DFT results

Zn<sub>3</sub>Pb<sub>3</sub>Se<sub>5</sub>Te (P3m1, No. 156)
functional: r2SCAN
remark: without LO-TO splitting
highest zone-center phonon: 206 cm-1

Cd<sub>2</sub>ZnC<sub>3</sub>N<sub>6</sub> (C2/m, No. 12)
functional: r2SCAN
remark: without LO-TO splitting
highest zone-center phonon: 2049 cm-1

SnIn (P4/mmm, No. 123)
functional: optB88-vdW
remark: without LO-TO splitting
highest zone-center phonon: 85 cm-1

HfCdAg<sub>2</sub>Se<sub>2</sub>Te<sub>2</sub> (Fmm2, No. 42)
functional: BEEF-vdW
remark: without LO-TO splitting
highest zone-center phonon: 213 cm-1

SnCdCu<sub>2</sub>Te<sub>4</sub> (I-42m, No. 121)
functional: PBEsol
remark: without LO-TO splitting
highest zone-center phonon: 184 cm-1
experiment: highest zone-centre phonon = 196 cm⁻¹ (powder, Raman)

D019 WCo3 (P63/mmc), -2% biaxial strain in the (0001) plane
functional: r2SCAN
remark: without LO-TO splitting
highest zone-center phonon: 330 cm-1

zinc-blende SiGe, uniaxial ε_[110] = +2.25%, ε<sub>⊥</sub> = 0
functional: WC
remark: without LO-TO splitting
highest zone-center phonon: 404 cm-1
experiment: Si0.5Ge0.5 (diamond-type random alloy, Fd-3m): highest zone-centre phonon = 490 cm⁻¹ (film, 300 K, Raman scattering)

B2 cobalt aluminide, (111) plane strained biaxially by +3%
functional: HSE03
remark: without LO-TO splitting
highest zone-center phonon: 351 cm-1

BeMg<sub>3</sub>S<sub>4</sub> (R-3m, No. 166)
functional: r2SCAN+D4
remark: without LO-TO splitting
highest zone-center phonon: 472 cm-1

RbAgTiF6 (P312)
functional: HSE06
remark: without LO-TO splitting
highest zone-center phonon: 598 cm-1

Al<sub>3</sub>Ga<sub>2</sub>P<sub>4</sub>As (Imm2, No. 44), at 2 GPa
functional: PBEsol
remark: without LO-TO splitting
highest zone-center phonon: 468 cm-1

Pt<sub>2</sub>YMg<sub>2</sub> (I4/mmm, No. 139)
functional: HISS
remark: without LO-TO splitting
highest zone-center phonon: 360 cm-1

GaInB<sub>2</sub>As<sub>4</sub> (Amm2, No. 38)
functional: HSE06
remark: without LO-TO splitting
highest zone-center phonon: 615 cm-1

HgSbS<sub>3</sub> (Cmc2<sub>1</sub>, No. 36)
functional: rVV10
remark: without LO-TO splitting
highest zone-center phonon: 292 cm-1

SrCaAuSb (F-43m)
functional: PBEsol
remark: without LO-TO splitting
highest zone-center phonon: 153 cm-1

AlNi<sub>2</sub>Ca (R-3m, No. 166)
functional: PET-OMat-S (machine-learned potential)
remark: without LO-TO splitting
highest zone-center phonon: 366 cm-1